DFT results

MgY₃Sr₃Te₈ (R3̄m, No. 166) | r2SCAN+rVV10 | average volume per atom 34.0 Å³ per atom
ZnGdFrSe₃ (Cmcm, No. 63) | r2SCAN+rVV10 | average volume per atom 30.8 Å³ per atom
IrTiZr (Pnma, No. 62) | r2SCAN | average volume per atom 18.4 Å³ per atom
C₁₆H₁₆N₂O₄Se (C2/c, No. 15) | r2SCAN+rVV10 | average volume per atom 9.4 Å³ per atom
Au₂Cu₉Pd (P4/mmm, No. 123) | r2SCAN | average volume per atom 12.8 Å³ per atom
Zr₉S₂ (I4₁/amd, No. 141) | r2SCAN | average volume per atom 21.0 Å³ per atom [experiment: volume = 20.77 Å³/atom (diffraction)]
CrS₂O₈ (C2/m, No. 12) | r2SCAN+U+rVV10 | average volume per atom 12.3 Å³ per atom
C7H9NO3 (P212121) | r2SCAN+rVV10 | average volume per atom 8.6 Å³ per atom